Computed values

Mg3Zn3S2Se4 in #156 by PBEsol → CBM effective mass 0.15 mₑ
SrPbIn2Al2Te8 in #89 by OFR2 → directional harmonic mean hole mass ⟨1/mh*⟩⁻¹ 0.603 mₑ
MgHg2Se3 in #9 by PBEsol → polycrystalline shear modulus in the Voigt-Reuss-Hill approximation 14.26 GPa, Young's modulus (Voigt–Reuss–Hill average) 39.05 GPa, Poisson's ratio from the Hill-averaged bulk and shear moduli 0.369, longitudinal acoustic velocity (polycrystalline average) 3.236 km s⁻¹, vt (polycrystal) 1.476 km s⁻¹, elastic-constant Debye temperature TD 163.1 K
Au6Sn5 in C2/c, -0.75% biaxial strain in the (001) plane by r²SCAN → mean atomic volume 22.6 Å³/atom
OsAlO4 in #14 by MACE-MPA-0 (machine-learned potential) → softest optical mode frequency at q = 0 (negative if unstable) 122.2 cm-1
W3Pt in #223, keeping the Nb3Pt lattice by PBEsol → electronic density of states near the Fermi level (within about 0.2 eV) 0.998 states/eV per atom, polycrystalline shear modulus in the Voigt-Reuss-Hill approximation 80.35 GPa, Young's modulus (Voigt–Reuss–Hill average) 214.7 GPa, elastic stiffness constant C11 441.0 GPa, elastic stiffness constant C12 107.2 GPa, elastic stiffness constant C44 46.88 GPa
Ti2MnPt2CoAl2 in #21, P-4m2-ordered by PBEsol+DMFT → maximum long-time d-shell magnetic moment in the paramagnetic phase 0.740 μ_B, instantaneous d-shell moment (maximum over sites) 1.811 μ_B, quasiparticle mass enhancement 1.804
Y6P2SbAs3 in #8 by PBEsol+SOC → electronic density of states near the Fermi level (within about 0.4 eV) 0.156 states/eV per atom
Ta3Zr2CN4 in #156 by WC → heat of formation -1.36 eV atom⁻¹
Ti6Nb3FeRu2 in #65, -4.5% [100] uniaxial strain by r²SCAN → lattice parameter a 4.112 Å, b 13.24 Å, unit-cell edge length c 6.886 Å, ρ_calc 7.298 g/cm^3, average nearest-neighbor distance ⟨dNN⟩ 2.618 Å, distance from ruthenium to the closest atom in its first coordination shell 2.556 Å
MgTiO3 in #155, R32 chemical order, 75% hetero-pairs by PBEsol → ΔE relative to the R-3 ordered structure (25% unlike pairs) 55.65 meV per atom
C3H9ClSi in P21/m by HSE06+D3 (remark: doubtful: two programs disagree under rVV10) → mean atomic volume 11.2 Å³/atom; vs measured: volume = 11.72 Å³/atom (157 K, diffraction)
Sr3RuFe2S9 in #164 by PBEsol → mean atomic volume 19.6 Å³/atom
CdAl4Sb4Se in #160, +2.4% [11-20] uniaxial strain by HSE06 → theoretical energy gap 1.45 eV
Ag2Zn2AlGaSe6 in P1, -4.5% uniaxial strain along [010] by HISS → theoretical energy gap 1.72 eV
In4Ge4Te3S in Pm by PET-OMat-S+D3(BJ) (machine-learned potential) → mean atomic volume 29.8 Å³/atom
La6FeBi2 in #189 by AM05 → electronic density of states near the Fermi level (within about 0.2 eV) 1.387 states/eV per atom, near-EF spin polarization -8.21 %, maximum site-projected spin moment 1.171 μ_B
La4CoNi3O10 in P-1 by HSE06 → lattice parameter a 5.544 Å, b 5.545 Å, unit-cell edge length c 7.514 Å, ρ_calc 6.868 g/cm^3, average nearest-neighbor distance ⟨dNN⟩ 1.993 Å
Ga4AlInN6 in #65, +1.6% axial strain along [001] at fixed cross-section by GW (G0W0 from r²SCAN) → theoretical lowest direct bandgap 2.518 eV
Ba2SrIn2As4 in #12, (001) in-plane biaxial strain of +0.8% by PET-OMat-S (machine-learned potential) → mean atomic volume 31.4 Å³/atom
chalcopyrite CuBSe2 in I-42d, at 6 GPa by HSE06 → lattice parameter a 5.227 Å, unit-cell edge length c 9.388 Å, ρ_calc 6.015 g/cm^3, average nearest-neighbor distance ⟨dNN⟩ 2.122 Å, distance from boron to the closest atom in its first coordination shell 2.044 Å, longest B bond length in the first coordination shell 2.044 Å
W2VS4Te2 in #156 by r²SCAN+D3(BJ) (remark: doubtful: it includes the strain energy of another functional's geometry) → heat of formation -0.71 eV atom⁻¹
Au5Pt in #189 by r²SCAN → elastic stiffness constant C33 217.8 GPa, elastic stiffness constant C44 21.26 GPa, Poisson's ratio from the Hill-averaged bulk and shear moduli 0.422, longitudinal acoustic velocity (polycrystalline average) 3.278 km s⁻¹, vt (polycrystal) 1.201 km s⁻¹, elastic-constant Debye temperature TD 157.5 K
La2GeI2 in #166 by HSE06 → theoretical energy gap 0.71 eV